First-principles data

When SiO2 (P41212) is measured, the volume is 14.36 Å³/atom (301 K, diffraction). We ran r²SCAN on α-cristobalite silicon dioxide (P4_12_12, no. 92) and found that its volume is 14.3 Å³/atom.

When BaCa3Te4 (Pm-3m, no. 221) is calculated with MS2, the volume is 35.8 Å³/atom.

When Al2Ga2SbAs3 (Pmm2, no. 25) (under biaxial strain of +1.5% in the (001) plane) is calculated with MACE-MPA-0+D3(BJ) (machine-learned potential), the lowest optical phonon at the zone centre (negative if imaginary) is 58.36 cm⁻¹.

When TaAg2In (F-43m, no. 216) is calculated with GGA-PBEsol, the elastic constant C44 is 59.77 GPa, the Drude plasma energy (mean over directions) is 3.509 eV, the resistivity times mean free path, ρλ (mean over directions) is 16.75 10⁻¹⁶ Ω m² and the Poisson's ratio (Hill average) is 0.393.

We ran HSE06 on BeZn4S4Te (R3m, no. 160) and found that its calculated band gap is 1.16 eV.

When OsGe (P213) is calculated with SOGGA11-X, the calculated band gap is 2.64 eV.

When Nb4C2SeSTe2 (Cm, no. 8) is calculated with HSE03, the density of states within about 0.4 eV of the Fermi level is 0.198 states/eV per atom.

We ran HSE06 on Ga4AlAs3N2 (C2) (at 4 GPa) and found that its calculated band gap is 1.44 eV.